DFT results

Formula & Space group & Functional & Remark & Energy of formation [eV/atom] & measured \\
\hline
Pt$_{2}$Al$_{3}$ & P$\bar{3}$m1 & MACE-MPA-0 (machine-learned potential) & - & -0.99 & formation enthalpy = -475 kJ/mol (quoted from the de Boer and Pretorius compilations) \\
ZrMoCSi & R3m & PET-MAD-S 1.6 (machine-learned potential) & - & -0.46 & - \\
cubic perovskite strontium titanate & - & DFT-LDA & doubtful: it includes the strain energy of another functional's geometry & -3.57 & formation enthalpy = -1684 kJ/mol, or -3.491 eV/atom (cubic) \\
dinickel silicide (Ni$_{2}$Si) & Fm$\bar{3}$m & MACE-MPA-0 (machine-learned potential) & - & -0.40 & Ni2Si (Pnma): formation enthalpy = -132 kJ/mol \\